Relaxed structures from a DFT study of Se on O's site in Nb2O5 (C2/c)

They can include metastable forms and reference structures, such as a clean host or a free molecule. Learned potentials proposed many of the starting structures, and made any amorphous part.

A periodic cell (Nb20O49Se, charge +1, atomic moments summing to 0.7 μB), relaxed in r2SCAN with forces of up to 0.18 eV/Å left:
70
Lattice="6.3972 -7.3394 0.0298 -7.8231 -2.4465 5.3619 -4.9713 -7.3394 -5.4214" pbc="T T T"
Nb -3.574 -11.087 -4.074
Nb -3.516 -6.137 -4.094
Nb -0.709 -13.52 -4.048
O -5.3 -6.858 -4.034
O -1.744 -15.061 -3.41
O -1.738 -10.137 -3.41
O 2.21 -11.803 -3.001
O -4.24 -9.508 -2.941
O -0.756 -12.479 -2.554
O -7.169 -10.119 -2.589
O -0.736 -7.578 -2.503
O -3.23 -11.847 -2.029
O 3.247 -9.259 -2.025
O -3.264 -6.929 -2.02
Nb 2.173 -10.759 -1.508
O -6.064 -7.923 -1.465
Nb -4.206 -13.427 -1.394
Nb -1.442 -10.918 -1.389
O 0.335 -10.155 -1.422
Nb -7.852 -8.573 -1.395
Nb -4.236 -8.528 -1.421
Nb -1.437 -6.03 -1.359
O -5.982 -12.659 -1.327
O 0.361 -5.342 -1.289
Nb 2.097 -6.185 -1.238
O -2.521 -4.499 -0.762
O -2.426 -14.317 -0.712
O -8.812 -11.867 -0.703
O -2.445 -9.404 -0.713
O 3.973 -6.965 -0.639
Se -5.308 -5.453 -0.524
O -4.942 -14.962 -0.25
O -4.962 -10.054 -0.267
O 1.411 -7.7 -0.199
O 1.43 -2.747 -0.181
O -1.338 -11.971 0.142
O -7.77 -14.387 0.209
O -7.813 -9.522 0.157
O -1.463 -7.024 0.181
O -1.423 -2.179 0.179
O -3.976 -2.838 0.614
O -3.907 -12.542 0.661
O -10.325 -10.138 0.652
O -3.961 -7.764 0.706
O 2.437 -5.286 0.736
Nb -8.52 -11.045 1.342
Nb -4.917 -10.971 1.292
O -0.34 -9.359 1.34
Nb -8.561 -6.116 1.313
O -0.389 -4.447 1.328
Nb -2.21 -3.78 1.317
O -6.701 -11.712 1.387
Nb 1.44 -8.664 1.393
Nb -2.095 -8.568 1.361
O -6.801 -6.962 1.438
Nb -4.992 -6.463 1.691
O -3.122 -10.1 1.973
O -9.551 -7.676 1.962
O -3.195 -5.31 2.022
O -5.643 -9.406 2.468
O 0.712 -7.057 2.486
O -5.688 -4.684 2.52
O -8.521 -5.13 2.84
O -2.123 -7.592 2.902
O -4.667 -2.11 3.342
O -4.642 -7.003 3.571
Nb -5.66 -3.679 4.038
Nb -2.784 -10.936 4.082
O -1.008 -10.205 4.064
Nb -2.77 -6.054 4.114

A periodic cell (Nb20O49Se, charge +3, atomic moments summing to 0.8 μB), relaxed in r2SCAN with forces of up to 0.15 eV/Å left:
70
Lattice="6.3972 -7.3394 0.0298 -7.8231 -2.4465 5.3619 -4.9713 -7.3394 -5.4214" pbc="T T T"
Nb -0.712 -13.508 -4.054
Nb -3.647 -11.12 -4.089
O -5.313 -6.906 -4.095
Nb -3.554 -6.176 -4.094
O -1.749 -15.07 -3.41
O -1.689 -10.124 -3.44
O 2.165 -11.874 -2.95
O -4.231 -9.534 -2.935
O -7.135 -10.093 -2.593
O -0.687 -12.504 -2.531
O -0.726 -7.569 -2.511
O 3.225 -9.278 -2.071
O -3.188 -11.849 -2.049
O -3.26 -6.947 -2.046
Nb -1.459 -10.774 -1.623
Nb 2.208 -10.765 -1.515
Nb -4.197 -13.426 -1.391
O 0.333 -10.161 -1.437
Nb -7.821 -8.524 -1.444
Nb -4.26 -8.512 -1.43
O -6.042 -7.755 -1.447
O -5.965 -12.643 -1.313
Nb -1.443 -6.05 -1.346
O 0.343 -5.357 -1.267
Nb 2.071 -6.253 -1.191
O -2.393 -14.298 -0.721
O -8.799 -11.852 -0.699
O -2.441 -9.425 -0.68
O -2.667 -4.586 -0.726
O 3.959 -6.986 -0.64
O -4.994 -10.009 -0.28
Se -5.663 -5.308 -0.339
O -4.907 -14.913 -0.203
O 1.389 -7.753 -0.192
O 1.426 -2.753 -0.17
O -0.894 -12.083 0.037
O -7.766 -9.464 0.141
O -1.486 -2.245 0.125
O -7.759 -14.387 0.227
O -1.448 -7.05 0.182
O -3.764 -12.448 0.608
O -10.306 -10.13 0.644
O -3.975 -7.698 0.641
O -4.041 -2.893 0.625
O 2.428 -5.304 0.76
Nb -8.459 -10.937 1.272
Nb -4.898 -10.934 1.275
Nb -8.58 -6.169 1.323
O -0.44 -4.482 1.296
Nb -2.259 -3.788 1.33
O -6.673 -11.69 1.373
O -0.357 -9.378 1.394
Nb 1.422 -8.69 1.437
Nb -2.09 -8.563 1.363
O -6.789 -6.997 1.45
Nb -4.989 -6.583 1.823
O -3.127 -10.085 1.988
O -9.553 -7.657 1.994
O -3.251 -5.324 2.031
O -5.61 -9.346 2.45
O 0.703 -7.059 2.493
O -5.694 -4.727 2.527
O -8.504 -5.107 2.794
O -2.173 -7.571 2.897
O -4.647 -2.113 3.356
O -4.677 -7.004 3.669
Nb -5.655 -3.706 4.035
Nb -2.775 -10.937 4.071
O -1.004 -10.221 4.091
Nb -2.748 -6.044 4.138

A periodic cell (Nb20O49Se, charge +6), relaxed in r2SCAN with forces of up to 0.12 eV/Å left:
70
Lattice="6.3972 -7.3394 0.0298 -7.8231 -2.4465 5.3619 -4.9713 -7.3394 -5.4214" pbc="T T T"
O -5.264 -6.909 -4.06
Nb -3.537 -6.036 -4.106
Nb -0.626 -13.538 -4.031
Nb -3.478 -10.98 -4.048
O -1.741 -15.056 -3.414
O -1.719 -10.118 -3.43
O -4.306 -9.506 -2.972
O 2.097 -11.901 -2.92
O -7.037 -9.975 -2.596
O -0.702 -12.503 -2.534
O -0.701 -7.578 -2.548
O -3.233 -11.856 -2.055
O 3.18 -9.294 -2.136
O -3.205 -6.933 -2.112
Nb 2.285 -10.803 -1.494
Nb -4.168 -8.449 -1.485
Nb -4.29 -13.35 -1.429
O -6.097 -12.682 -1.395
Nb -1.377 -10.97 -1.398
Nb -7.76 -8.45 -1.404
Nb -1.413 -6.033 -1.421
O 0.437 -10.362 -1.287
O -5.987 -7.728 -1.336
O 0.38 -5.35 -1.332
Nb 2.028 -6.272 -0.958
O -2.489 -14.298 -0.779
O -8.877 -11.921 -0.754
O -2.495 -9.432 -0.747
O 3.974 -6.963 -0.662
O -2.618 -4.567 -0.689
O -4.98 -14.908 -0.281
O 1.494 -7.915 -0.199
O 1.379 -2.754 -0.244
O -7.85 -14.436 0.114
O -5.081 -9.655 0.081
O -7.805 -9.496 0.126
O -1.325 -7.059 0.096
O -1.572 -2.137 0.055
O -1.386 -11.928 0.157
O -3.949 -12.529 0.543
O -3.811 -7.509 0.529
O -10.321 -10.108 0.617
O 2.437 -5.293 0.709
O -4.173 -3.136 0.735
Nb -2.039 -8.544 1.22
O -6.821 -6.882 1.184
Nb -8.563 -6.077 1.238
Se -4.743 -4.79 1.203
O -6.703 -11.799 1.309
Nb -4.946 -11.091 1.288
Nb -8.461 -11.018 1.292
O -0.284 -4.475 1.347
Nb -1.912 -3.562 1.275
O -0.345 -9.414 1.353
Nb -5.365 -7.982 1.493
Nb 1.348 -8.56 1.604
O -9.577 -7.622 1.944
O -3.219 -10.002 2.002
O -3.236 -5.083 1.997
O 0.604 -7.019 2.399
O -5.785 -4.509 2.45
O -5.833 -9.54 2.555
O -2.123 -7.549 2.763
O -8.565 -5.076 2.769
O -4.738 -7.248 3.179
O -4.634 -2.124 3.336
Nb -2.751 -10.812 3.914
Nb -2.871 -6.161 3.992
O -1 -10.162 4.069
Nb -5.631 -3.594 4.277

A periodic cell (Nb20O49Se), relaxed in r2SCAN with forces of up to 0.27 eV/Å left:
70
Lattice="6.3972 -7.3394 0.0298 -7.8231 -2.4465 5.3619 -4.9713 -7.3394 -5.4214" pbc="T T T"
O -5.332 -6.848 -4.171
Nb -3.577 -6.107 -4.235
Nb -3.538 -11.064 -4.125
Nb -0.728 -13.489 -4.04
O -1.74 -15.029 -3.412
O -1.786 -10.076 -3.39
O 2.166 -11.802 -2.972
O -4.402 -9.648 -2.972
O -0.673 -12.478 -2.524
O -7.116 -10.079 -2.525
O -0.663 -7.529 -2.478
O -3.195 -11.843 -2.056
O 3.175 -9.411 -1.907
Se -3.421 -6.881 -1.862
Nb -4.255 -13.366 -1.456
O -6.032 -12.621 -1.447
Nb -7.905 -8.513 -1.391
O -6.112 -7.879 -1.363
Nb 2.244 -6.107 -1.374
O 0.543 -5.219 -1.398
Nb -1.411 -10.951 -1.343
Nb 2.135 -11.017 -1.323
O 0.379 -10.218 -1.318
Nb -4.493 -8.94 -1.301
Nb -1.219 -5.962 -1.189
O -2.468 -14.287 -0.726
O -8.84 -11.852 -0.742
O -2.522 -9.498 -0.655
O 4 -6.971 -0.679
O -2.368 -4.438 -0.696
O -5.003 -14.866 -0.356
O 1.43 -7.603 -0.219
O -4.938 -5.178 -0.203
O 1.44 -2.719 -0.217
O -5.074 -10.26 -0.066
O -7.805 -14.37 0.145
O -1.404 -11.965 0.163
O -7.86 -9.501 0.156
O -1.384 -2.128 0.232
O -1.357 -7.041 0.254
O -10.354 -10.104 0.6
O -3.938 -12.623 0.67
O 2.495 -5.256 0.693
O -3.929 -2.797 0.681
O -3.999 -7.792 0.757
O -0.351 -4.489 1.239
O -0.368 -9.331 1.319
Nb 1.402 -8.607 1.31
O -6.74 -6.901 1.281
Nb -8.531 -6.174 1.316
Nb -4.961 -6.211 1.339
O -6.825 -11.821 1.374
Nb -8.576 -10.97 1.363
Nb -2.196 -8.649 1.364
Nb -2.135 -3.706 1.352
Nb -5.018 -11.265 1.513
O -9.544 -7.677 1.916
O -3.156 -10.192 2.039
O -3.157 -5.251 1.972
O 0.728 -7.025 2.444
O -5.674 -9.547 2.475
O -5.698 -4.638 2.458
O -2.13 -7.624 2.874
O -8.527 -5.173 2.86
O -4.679 -2.076 3.318
O -4.609 -6.962 3.351
Nb -2.83 -6.056 4.036
Nb -5.638 -3.656 3.979
Nb -2.774 -10.972 4.07
O -1.015 -10.215 4.056

A periodic cell (Nb20O49Se, charge +2), relaxed in r2SCAN with forces of up to 0.18 eV/Å left:
70
Lattice="6.3972 -7.3394 0.0298 -7.8231 -2.4465 5.3619 -4.9713 -7.3394 -5.4214" pbc="T T T"
Nb -3.517 -11.043 -4.154
O -5.314 -6.794 -4.135
Nb -0.717 -13.49 -4.038
O -1.72 -15.044 -3.415
O -1.766 -10.097 -3.415
O 2.197 -11.738 -2.979
O -4.311 -9.522 -3.014
O -0.705 -12.484 -2.501
O -7.083 -10.073 -2.505
O -0.935 -7.542 -2.426
O -3.239 -11.801 -2.051
O 3.175 -9.369 -1.901
Se -3.633 -6.693 -1.631
Nb -4.23 -13.368 -1.47
O -6.027 -12.636 -1.429
Nb -1.411 -10.966 -1.362
Nb -7.869 -8.505 -1.379
O 0.555 -5.222 -1.375
Nb 2.208 -10.944 -1.323
Nb -4.481 -9.045 -1.276
O -6.063 -7.905 -1.321
Nb 2.237 -6.168 -1.337
O 0.404 -10.317 -1.225
Nb -1.19 -5.965 -1.172
O -2.476 -14.284 -0.725
O -8.851 -11.836 -0.731
O -2.534 -9.427 -0.711
O 4.016 -6.946 -0.679
O -2.332 -4.431 -0.707
O -4.64 -5.613 -0.579
O -5.052 -14.892 -0.395
O 1.447 -2.727 -0.271
O 1.434 -7.646 -0.222
O -5.185 -10.342 -0.125
O -7.821 -14.35 0.151
O -1.471 -11.926 0.172
O -7.883 -9.481 0.182
O -1.407 -2.115 0.225
O -1.37 -7.024 0.289
O -10.404 -10.07 0.641
O -3.962 -12.636 0.683
O 2.49 -5.252 0.695
O -3.957 -2.873 0.678
O -4.034 -7.853 0.792
Nb -11.382 -8.468 1.124
O -6.712 -6.808 1.228
O -0.353 -9.33 1.335
Nb 1.417 -8.63 1.341
Nb -8.555 -6.154 1.32
O -0.333 -4.451 1.277
Nb -8.631 -10.952 1.353
Nb -2.173 -8.648 1.374
Nb -4.918 -6.285 1.448
Nb -2.108 -3.685 1.363
O -6.865 -11.767 1.472
Nb -5.038 -11.259 1.509
O -9.548 -7.683 1.948
O -3.154 -5.252 1.947
O -3.175 -10.193 2.016
O -5.661 -4.561 2.334
O 0.744 -7.024 2.432
O -5.691 -9.528 2.467
O -2.155 -7.631 2.886
O -8.534 -5.166 2.86
O -4.638 -6.956 3.316
O -4.653 -2.078 3.329
Nb -5.621 -3.676 3.935
O -0.993 -10.211 4.04
Nb -2.806 -6.048 4.043
Nb -2.739 -10.944 4.066

A periodic cell (Nb20O49Se, charge +4), relaxed in r2SCAN with forces of up to 0.32 eV/Å left:
70
Lattice="6.3972 -7.3394 0.0298 -7.8231 -2.4465 5.3619 -4.9713 -7.3394 -5.4214" pbc="T T T"
Nb -3.372 -10.919 -4.225
O -5.275 -6.81 -4.051
Nb -0.652 -13.483 -4.047
O -1.688 -10.139 -3.456
O -1.713 -15.019 -3.434
O -4.045 -9.24 -3.158
O 2.167 -12.053 -2.841
O -0.825 -12.51 -2.462
O -7.195 -10.15 -2.532
O -0.904 -7.574 -2.509
Nb -5.284 -10.106 -1.979
O -3.463 -11.546 -1.93
O 3.199 -9.461 -1.911
O -6.075 -8.16 -1.617
Nb -4.236 -13.33 -1.402
O -6.005 -12.454 -1.398
Nb -1.387 -10.973 -1.374
Nb -7.91 -8.425 -1.395
Nb 2.116 -11.024 -1.342
O 0.369 -10.242 -1.304
Nb -1.185 -6.032 -1.341
Nb 2.29 -6.047 -1.318
Se -3.675 -8.205 -1.183
O 0.479 -5.236 -1.217
O -2.475 -14.195 -0.718
O -8.826 -11.815 -0.729
O -2.317 -9.268 -0.685
O -2.388 -4.545 -0.713
O 4.004 -6.931 -0.638
O -5.082 -14.87 -0.372
O 1.457 -2.735 -0.382
O 1.444 -7.595 -0.24
O -4.912 -5.246 -0.242
O -5.154 -10.274 -0.077
O -7.797 -14.331 0.169
O -1.48 -11.88 0.199
O -7.842 -9.465 0.158
O -1.374 -6.981 0.21
O -1.399 -2.113 0.233
O -10.363 -10.069 0.56
O -3.877 -7.731 0.631
O -3.97 -12.612 0.735
O 2.503 -5.219 0.712
O -3.931 -2.812 0.666
Nb -11.327 -8.498 1.108
Nb -2.25 -3.786 1.165
Nb -8.481 -10.979 1.257
Nb 1.473 -8.518 1.315
O -6.78 -6.88 1.25
Nb -5.022 -6.155 1.349
Nb -8.569 -6.109 1.335
O -0.295 -9.286 1.387
Nb -2.053 -8.572 1.445
O -6.774 -11.755 1.52
Nb -4.932 -11.099 1.549
O -0.325 -4.055 1.636
O -9.596 -7.708 1.993
O -3.112 -5.28 1.965
O -3.138 -10.1 2.053
O -5.634 -4.574 2.393
O -5.676 -9.444 2.506
O 0.788 -6.911 2.459
O -2.036 -7.537 2.932
O -8.5 -5.161 2.882
O -4.58 -6.932 3.328
O -4.643 -2.016 3.324
Nb -5.648 -3.568 3.942
O -1.023 -10.186 4.031
Nb -2.776 -10.962 4.084
Nb -2.8 -6.01 4.055

A periodic cell (Nb20O49Se, charge -2), relaxed in r2SCAN with forces of up to 0.19 eV/Å left:
70
Lattice="6.3972 -7.3394 0.0298 -7.8231 -2.4465 5.3619 -4.9713 -7.3394 -5.4214" pbc="T T T"
O -5.311 -6.836 -4.207
Nb -0.698 -13.493 -4.072
Nb -3.528 -11.06 -4.088
O -1.704 -15.043 -3.443
O -1.796 -10.084 -3.38
O 2.197 -11.767 -3.05
O -4.406 -9.699 -2.895
O -0.648 -12.483 -2.534
O -7.114 -10.079 -2.546
O -0.648 -7.514 -2.503
O -3.185 -11.864 -2.046
Se -3.428 -6.924 -1.902
O 3.176 -9.407 -1.825
Nb -4.255 -13.396 -1.465
O -6.024 -12.63 -1.46
Nb -1.391 -10.963 -1.39
Nb -7.875 -8.506 -1.429
Nb 2.213 -6.107 -1.361
O 0.519 -5.235 -1.421
Nb 2.119 -11.021 -1.3
O 0.391 -10.194 -1.311
O -6.083 -7.899 -1.312
Nb -4.48 -9.002 -1.2
Nb -1.259 -5.997 -1.214
O -2.449 -14.281 -0.75
O -8.823 -11.859 -0.749
O 4.015 -6.957 -0.69
O -2.361 -4.442 -0.705
O -2.514 -9.523 -0.647
O -4.993 -14.944 -0.477
O 1.443 -7.617 -0.222
O -4.936 -5.188 -0.218
O 1.447 -2.706 -0.189
O -5.127 -10.304 -0.023
O -7.787 -14.357 0.147
O -1.394 -11.969 0.143
O -7.851 -9.488 0.126
O -1.37 -7.062 0.248
O -1.369 -2.136 0.205
O -3.945 -12.65 0.636
O -10.356 -10.057 0.583
O 2.503 -5.259 0.691
O -3.933 -2.821 0.678
O -3.994 -7.805 0.763
Nb -11.395 -8.431 1.151
O -0.344 -4.5 1.236
Nb -8.591 -10.94 1.318
O -0.365 -9.346 1.306
Nb 1.409 -8.62 1.323
O -6.728 -6.897 1.288
Nb -8.497 -6.162 1.284
Nb -2.11 -3.699 1.318
O -6.856 -11.8 1.38
Nb -2.191 -8.663 1.356
Nb -4.94 -6.189 1.361
Nb -5.015 -11.342 1.583
O -9.53 -7.663 1.893
O -3.18 -10.21 2.011
O -3.141 -5.258 1.96
O 0.753 -7.018 2.396
O -5.662 -9.568 2.501
O -5.666 -4.634 2.471
O -8.52 -5.165 2.83
O -2.135 -7.634 2.881
O -4.668 -2.073 3.304
O -4.608 -6.97 3.363
Nb -2.786 -10.96 4.034
O -1.015 -10.221 4.016
Nb -2.825 -6.067 4.015
Nb -5.644 -3.643 4.021

A periodic cell (Nb20O49Se, charge +1, atomic moments summing to 0.7 μB), relaxed in r2SCAN with forces of up to 0.12 eV/Å left:
70
Lattice="6.3972 -7.3394 0.0298 -7.8231 -2.4465 5.3619 -4.9713 -7.3394 -5.4214" pbc="T T T"
O -5.32 -6.824 -4.161
Nb -3.53 -11.053 -4.139
Nb -0.72 -13.484 -4.04
O -1.722 -15.032 -3.412
O -1.779 -10.065 -3.404
O -4.364 -9.614 -2.959
O 2.171 -11.848 -2.94
O -0.683 -12.469 -2.517
O -7.083 -10.066 -2.505
O -0.787 -7.514 -2.453
O -3.204 -11.823 -2.063
O 3.174 -9.43 -1.897
Se -3.414 -6.889 -1.856
Nb -4.253 -13.352 -1.477
O -6.036 -12.623 -1.464
Nb -1.414 -10.952 -1.356
Nb -7.882 -8.494 -1.391
Nb 2.269 -6.12 -1.37
O 0.57 -5.212 -1.376
Nb 2.13 -11.023 -1.296
O 0.38 -10.232 -1.297
O -6.069 -7.857 -1.341
Nb -4.529 -9.027 -1.247
Nb -1.176 -5.939 -1.15
O -2.466 -14.276 -0.736
O -8.84 -11.838 -0.728
O -2.546 -9.464 -0.688
O 4.01 -6.971 -0.677
O -2.364 -4.462 -0.695
O -5.028 -14.871 -0.414
O -4.875 -5.289 -0.283
O 1.441 -7.613 -0.22
O 1.445 -2.709 -0.231
O -5.159 -10.332 -0.082
O -7.804 -14.362 0.143
O -1.436 -11.935 0.167
O -7.867 -9.481 0.161
O -1.391 -2.135 0.228
O -1.351 -7.032 0.279
O -10.37 -10.081 0.61
O -3.963 -12.634 0.669
O 2.501 -5.247 0.694
O -3.935 -2.825 0.681
O -4.015 -7.824 0.751
Nb -11.395 -8.506 1.086
O -0.348 -4.469 1.242
O -0.362 -9.33 1.319
Nb 1.408 -8.607 1.315
O -6.74 -6.884 1.278
Nb -8.537 -6.169 1.308
Nb -4.953 -6.234 1.343
O -6.843 -11.814 1.426
Nb -8.591 -10.955 1.357
Nb -2.191 -8.653 1.369
Nb -2.133 -3.695 1.371
Nb -5.025 -11.288 1.549
O -9.554 -7.669 1.905
O -3.172 -10.198 2.029
O -3.156 -5.249 1.967
O 0.741 -7.015 2.426
O -5.68 -4.619 2.421
O -5.687 -9.549 2.474
O -2.14 -7.63 2.874
O -8.53 -5.175 2.856
O -4.607 -6.96 3.338
O -4.657 -2.068 3.324
O -1.007 -10.217 4.05
Nb -2.831 -6.05 4.034
Nb -5.626 -3.656 3.959
Nb -2.757 -10.977 4.067

A periodic cell (Nb20O49Se, charge +3, atomic moments summing to 0.8 μB), relaxed in r2SCAN with forces of up to 0.28 eV/Å left:
70
Lattice="6.3972 -7.3394 0.0298 -7.8231 -2.4465 5.3619 -4.9713 -7.3394 -5.4214" pbc="T T T"
Nb -0.761 -13.479 -4.064
Nb -3.445 -10.924 -4.107
O -5.384 -6.848 -4.127
O -1.728 -10.174 -3.482
O -1.745 -15.052 -3.393
O -4.252 -9.459 -2.906
O 2.201 -12.113 -2.83
O -1.014 -7.79 -2.585
O -0.731 -12.515 -2.511
O -7.031 -10.018 -2.348
O -3.249 -11.79 -2.04
O 3.122 -9.467 -1.969
Se -2.392 -6.914 -2.024
O 0.45 -5.34 -1.466
Nb -4.279 -13.296 -1.423
O -6.076 -12.624 -1.447
Nb -1.408 -10.986 -1.364
O 0.37 -10.257 -1.356
Nb -7.828 -8.39 -1.37
Nb 2.243 -6.15 -1.414
Nb 2.101 -11.076 -1.323
O -6.005 -7.739 -1.328
Nb -4.437 -8.855 -1.182
O -2.477 -14.228 -0.768
O -8.874 -11.861 -0.774
O -2.463 -9.43 -0.669
O 3.935 -7.006 -0.704
O -2.451 -4.394 -0.571
O -5.087 -14.921 -0.465
Nb -0.952 -5.531 -0.274
O 1.413 -2.702 -0.257
O -5.093 -10.276 -0.202
O 1.403 -7.614 -0.228
O -4.943 -5.223 -0.228
O -7.868 -14.367 0.136
O -1.459 -11.938 0.187
O -7.856 -9.443 0.177
O -1.418 -2.094 0.305
O -10.412 -10.137 0.526
O -1.207 -7.182 0.456
O -3.9 -7.736 0.611
O -3.994 -12.633 0.651
O 2.397 -5.231 0.675
O -4.008 -2.77 0.722
Nb -8.51 -11.09 1.043
Nb -11.438 -8.561 1.013
O -6.753 -6.912 1.258
Nb -8.541 -6.181 1.309
Nb -4.982 -6.22 1.326
O -0.435 -4.391 1.256
O -6.803 -11.849 1.375
O -0.341 -9.449 1.438
Nb -2.131 -8.75 1.379
Nb 1.343 -8.497 1.37
Nb -4.986 -11.217 1.489
Nb -2.352 -3.48 1.488
O -9.636 -7.687 1.637
O -3.215 -10.236 2.005
O -3.124 -5.222 1.976
O -5.719 -9.522 2.395
O 0.713 -6.953 2.44
O -5.671 -4.642 2.421
O -2.178 -7.706 2.904
O -8.59 -5.245 2.905
O -4.65 -6.987 3.299
O -4.64 -2.054 3.351
Nb -5.707 -3.588 3.912
O -1.107 -10.232 4.011
Nb -2.82 -6.152 3.963
Nb -2.831 -11.046 4.079

A periodic cell (Nb20O49Se, charge +6), relaxed in r2SCAN with forces of up to 0.34 eV/Å left:
70
Lattice="6.3972 -7.3394 0.0298 -7.8231 -2.4465 5.3619 -4.9713 -7.3394 -5.4214" pbc="T T T"
Nb -3.38 -10.954 -4.215
Nb -0.631 -13.463 -4.038
O -5.252 -6.798 -3.956
O -1.63 -15.023 -3.394
O -1.733 -10.113 -3.438
O 2.163 -11.999 -2.859
O -4.152 -9.346 -2.843
O -0.834 -12.47 -2.457
O -7.146 -10.134 -2.538
O -0.901 -7.567 -2.525
O -3.458 -11.694 -1.979
Nb -5.365 -10.511 -1.901
O 3.195 -9.448 -1.898
Nb -4.169 -13.465 -1.388
O -5.97 -12.485 -1.425
Nb -1.449 -10.939 -1.39
Nb -7.776 -8.441 -1.394
Nb -1.134 -5.985 -1.398
Nb 2.048 -10.995 -1.344
O 0.3 -10.195 -1.34
O -5.734 -8.262 -1.329
Nb 2.314 -6.07 -1.337
Se -3.894 -8.065 -1.228
O 0.525 -5.209 -1.195
O -2.389 -4.529 -0.765
O -2.415 -14.255 -0.729
O -8.816 -11.816 -0.728
O -2.609 -9.26 -0.736
O 4.025 -6.909 -0.631
O -5.131 -14.923 -0.414
O 1.457 -2.651 -0.297
O 1.48 -7.588 -0.227
O -4.933 -5.203 -0.248
O -4.953 -10.3 -0.097
O -7.779 -14.333 0.146
O -7.812 -9.472 0.117
O -1.466 -6.999 0.095
O -1.538 -11.844 0.19
O -1.379 -2.085 0.245
O -3.996 -7.719 0.541
O -10.348 -10.048 0.607
O -3.986 -12.675 0.747
O 2.517 -5.197 0.703
O -3.935 -2.805 0.652
Nb -11.329 -8.462 1.121
Nb -2.252 -3.796 1.051
O -6.783 -6.846 1.241
Nb -8.505 -11 1.266
O -0.308 -9.245 1.336
Nb 1.485 -8.524 1.32
Nb -8.571 -6.069 1.348
O -6.748 -11.716 1.441
Nb -2.081 -8.564 1.356
Nb -5.068 -6.066 1.385
Nb -4.908 -11.136 1.605
O -0.348 -4.131 1.573
O -3.142 -10.089 2.04
O -9.587 -7.703 2.002
O -3.12 -5.229 1.953
O 0.803 -6.952 2.433
O -5.659 -4.509 2.418
O -5.677 -9.448 2.48
O -2.075 -7.512 2.837
O -8.488 -5.143 2.901
O -4.588 -6.914 3.304
O -4.555 -1.976 3.379
Nb -2.824 -6.036 4.027
Nb -5.623 -3.513 3.988
Nb -2.741 -10.935 4.093
O -0.999 -10.142 4.052

A periodic cell (Nb20O49Se, charge +5, atomic moments summing to 0.8 μB), relaxed in r2SCAN with forces of up to 0.35 eV/Å left:
70
Lattice="6.3972 -7.3394 0.0298 -7.8231 -2.4465 5.3619 -4.9713 -7.3394 -5.4214" pbc="T T T"
Nb -3.391 -10.942 -4.215
Nb -0.638 -13.476 -4.051
O -5.265 -6.812 -3.999
O -1.718 -10.124 -3.45
O -1.682 -15.026 -3.421
O -4.121 -9.365 -2.97
O 2.157 -12.027 -2.856
O -7.243 -10.189 -2.557
O -0.815 -12.503 -2.457
O -0.898 -7.576 -2.504
O -3.447 -11.643 -1.957
Nb -5.387 -10.325 -1.955
O 3.191 -9.442 -1.929
O -5.998 -8.303 -1.517
Nb -4.211 -13.398 -1.404
O -5.986 -12.422 -1.401
Nb -1.426 -10.977 -1.397
Nb 2.072 -10.997 -1.358
Nb -7.864 -8.439 -1.406
Nb -1.147 -6.016 -1.356
O 0.326 -10.217 -1.349
Nb 2.311 -6.054 -1.332
O 0.511 -5.215 -1.224
Se -3.642 -8.059 -1.114
O -2.399 -4.553 -0.753
O -2.458 -14.214 -0.722
O -8.838 -11.819 -0.721
O -2.408 -9.235 -0.688
O 4.016 -6.925 -0.633
O -5.108 -14.892 -0.386
O 1.435 -2.693 -0.334
O 1.46 -7.594 -0.248
O -4.929 -5.217 -0.247
O -4.955 -10.203 -0.111
O -7.861 -9.482 0.144
O -7.789 -14.325 0.163
O -1.51 -11.858 0.191
O -1.36 -6.978 0.192
O -1.399 -2.11 0.239
O -10.379 -10.074 0.599
O -3.868 -7.674 0.613
O -3.938 -2.815 0.632
O -3.981 -12.634 0.74
O 2.509 -5.212 0.709
Nb -11.331 -8.478 1.121
Nb -2.263 -3.819 1.097
O -6.786 -6.867 1.242
Nb -8.493 -10.982 1.261
Nb 1.498 -8.518 1.307
Nb -8.579 -6.099 1.333
O -6.74 -11.718 1.438
O -0.278 -9.286 1.374
Nb -5.065 -6.075 1.38
Nb -4.91 -11.095 1.546
Nb -2.018 -8.563 1.455
O -0.357 -4.127 1.588
O -3.129 -10.074 2.049
O -9.591 -7.71 1.996
O -3.124 -5.277 1.959
O 0.791 -6.935 2.438
O -5.666 -4.54 2.411
O -5.671 -9.434 2.484
O -2.01 -7.512 2.93
O -8.502 -5.153 2.883
O -4.57 -6.922 3.317
O -4.639 -2.007 3.34
O -1.027 -10.16 4.045
Nb -5.651 -3.529 3.981
Nb -2.769 -10.965 4.089
Nb -2.808 -6.004 4.05
